[PBE+D3(BJ)] Mg2SnGeO6 [Cm] (remark: doubtful: it includes the strain energy of another functional's geometry): ΔE_mix vs. Cm MgGeO3 and Cm MgSnO3 = 6.526 meV/atom
[DFT-PBE] Al3P2As [P3m1], (11-20) surface, 5.9 Å film: surface energy γ = 0.9 J/m^2
[DFT-PBEsol] CuAgCo2 [Cm], (010) face, slab thickness = 7.7 Å: density of states within about 0.2 eV of the Fermi energy = 1.001 states/eV per atom, spin polarization P close to the Fermi level = -65.90 %, largest on-site spin moment = 1.802 μB
[DFT-PBE] ordered Sn0.75Si0.25O2 [C2/m], neutral Sn vacancy (V_{Sn}) (site 1 of 2), vs. pure elements, 36 atoms/cell: formation energy = 10.0 eV
[DFT-PBE] ZnSiN2 [R3m], (11-20) face, slab thickness = 9.3 Å: surface energy γ = 0.9 J/m^2
[DFT (LDA)] PtMg2Li [Fm-3m]: density of states within about 0.2 eV of the Fermi energy = 0.366 states/eV per atom, average v_F = 8.125 10⁵ m/s
[BLYP] fluorite-type CoSi2 [Fm-3m], neutral Co-on-Si antisite, 24-atom cell, Co-rich (remark: doubtful: it includes the strain energy of another functional's geometry): formation energy = 0.0 eV
[DFT-PBE] ordered Mg0.5Zn0.5O [P3m1], (11-20) face, slab thickness = 9.9 Å: mean nearest-neighbour (NN) spacing = 1.948 Å, geometric slab thickness excluding atomic radii = 8.322 Å, min. internuclear distance = 1.885 Å
[PW91] Ti3W3Al2C4 [P-3m1]: density of states within about 0.4 eV of the Fermi energy = 0.359 states/eV per atom
[DFT-PBEsol] ordered In0.5Ga0.5Sb [Cm], (010) face, slab thickness = 8.7 Å: work function = 4.3 eV
[MACE-MPA-0 (machine-learned potential)] V2TiZr5C4N4 [P2/m]: heat of formation = -1.2 eV per atom
[DFT-PBEsol] ZnMgSSe [P3m1], (11-20) face, slab thickness = 8.0 Å: CBM depth below vacuum = 3.5 eV
[MACE-MPA-0+D3(BJ) (machine-learned potential)] Hf2GeN2O3 [Cmc2_1]: arithmetic mean of the Voigt and Reuss shear moduli = 67.09 GPa, isotropic Young's modulus in the Voigt–Reuss–Hill (VRH) scheme = 173.0 GPa, ω_max(Γ) of the simulation cell = 686.5 cm⁻¹, isotropic Poisson ratio (VRH) = 0.289, longitudinal sound velocity v_l (polycrystalline) = 5.333 km s⁻¹, polycrystalline transverse sound velocity = 2.903 km s⁻¹
[DFT (LDA)] AlTi [P-6m2]: density of states within about 0.2 eV of the Fermi energy = 1.313 states/eV per atom, average v_F = 2.842 10⁵ m/s
[DFT-PBE] Li2CsI3 [Immm]: volume per atom = 38 Å^3/atom
[DFT-r2SCAN] Ti3TaSi4 [Pmmm], neutral Ti vacancy (V_{Ti}) (site 1 of 3), 32-atom simulation cell: density of states within about 0.4 eV of the Fermi energy = 0.535 states/eV per atom
[HSE06@PBE] baddeleyite-type NbNO: calculated E_g = 3.0 eV [lab value: NbNO (P21/c): band gap = 2.1 eV (film)]
[DFT-PBE] CsCl-type AlFe, (110) face, slab thickness = 10.1 Å: work function = 4.4 eV
[DFT-PBE] Ti2PbSrO6 [P4mm], Ta substitutional on Ti (Ta_{Ti}), dopant: Ta, 12.5%: cell length a = 5.602 Å, c lattice constant = 4.076 Å, average nearest-neighbor distance at the 5-coordinate dopant site = 1.978 Å, lattice volume change on a per-atom basis = -0.920 %
[rVV10] In2S2Se [C2], (100) face, slab thickness = 9.9 Å: valence band maximum below the vacuum level = 6.0 eV
[SevenNet-0 (machine-learned potential)] cubic GaP, (110) face, slab thickness = 17.5 Å: surface energy γ = 0.7 J/m^2 [lab value: surface energy = 1.9 J/m² (zinc-blende, (110) face)]
[DFT (LDA)] GaBAs2 [P-4m2], Te substitutional on B (Te_{B}), site fraction 1/8 (remark: doubtful: the moment doesn't fit the electron count, so bands are partly filled on this k-mesh): calculated largest spacing between adjacent energy levels near the Fermi level = 0.284 eV, calculated HOMO-LUMO gap = 0.000 eV
[DFT-PBE] Co2Ru [P-3m1], (0001) face, slab thickness = 12.5 Å: magnetization M = 1.1 μB/atom
[DFT-r2SCAN] B2 KCl [Pm-3m], (110) face, slab thickness = 13.2 Å: CBM depth below vacuum = 0.7 eV [lab value: KCl (Fm-3m): electron affinity = 0.413 eV]
[SCAN] BP [P6_3/mmc], ultrathin sheet, 2 monolayers: calculated minimum direct band gap = 0.736 eV [lab value: BP (F-43m): smallest direct gap = 4.25 eV (film, photo- and electroreflectance)]
[optB88-vdW] rock-salt ZrC [Fm-3m]: density of states within about 0.2 eV of the Fermi energy = 0.151 states/eV per atom, average v_F = 5.628 10⁵ m/s
[DFT-PBE] NiAs2 [Fm-3m]: K_0 = 113 GPa
[HSE06@PBE] ordered Hf0.5Zr0.5O2 [I4_1/a], (110) face, slab thickness = 5.4 Å: calculated minimum direct band gap = 4.774 eV
[DFT-PBEsol] LaAg2Mg [Fm-3m]: K_0 = 64 GPa
[DFT-PBEsol] B2NAs [Cm], (010) surface, 8.4 Å film (remark: doubtful: it includes the strain energy of another functional's geometry): surface energy γ = -0.3 J/m^2
[RPBE] Al5Nb3 [Pmmm], neutral Al vacancy (V_{Al}) (site 2 of 4), 32-atom simulation cell: density of states within about 0.4 eV of the Fermi energy = 0.493 states/eV per atom
[DFT-PBE] Sr2ZrSnO6 [Fm-3m]: volume per atom = 14 Å^3/atom